r2SCANh gives AgAlS2 (Aem2) a calculated E_gap of 1.8 eV. Experimentally, AgAlS2 (I-42d) has a band gap of 3.13 eV (single crystal, room-temperature gap).

evGW0@PBEsol gives a sheet of Ge2SeTe (-0.75% biaxial strain in its plane) a calculated E_gap of 0.8 eV.

HSE12 gives Hf2Ti2Hg2AlGa (Pmm2) a calculated E_gap of 0.0 eV.

evGW0@PBEsol gives GeH4 (C2/c) a calculated E_gap of 2.9 eV.

DD-RSH-CAM gives Al2TeSe4 (C2/m) (on the lattice of Ga2TeSe4) a calculated E_gap of 2.3 eV.

PBE0-1/3 gives MgCdZnSe2S (P1) a calculated E_gap of 3.7 eV.

TASK predicts that Zr2Se3Te (C2/m) has a calculated E_gap of 0.5 eV.

r2SCAN meta-GGA gives Y8Te3 (R-3m) (external pressure of 8 GPa) a calculated E_gap of 0.0 eV.

SCAN0 predicts that GaIn5As3Sb3 (Pmm2) (remark: doubtful) has a calculated E_gap of 0.2 eV.

optB86b-vdW predicts that Pd4Ag2AlZn (P4/mmm) has a calculated E_gap of 0.0 eV.

DFT (PBEsol) predicts that IrCo2AgAl4 (C2/m) (ordered R-3m structure) has a calculated E_gap of 0.0 eV.

HISS predicts that C4H9NO4Se (Pc) (external pressure of 4 GPa) has a calculated E_gap of 5.5 eV.

DFT (PBEsol) gives CaCuZn2Se4 (I-42m) (-1.2% uniaxial strain along [110]) a calculated E_gap of 0.0 eV.

SOGGA gives Y2BiS (Fd-3m) a calculated E_gap of 0.0 eV.

DFT (PBEsol) predicts that Zr2Rh4FeNi (Cmmm) has a calculated E_gap of 0.0 eV.

GW (G₀W₀@HSE06) gives SrSn2Te3 (Immm) a calculated E_gap of 1.0 eV.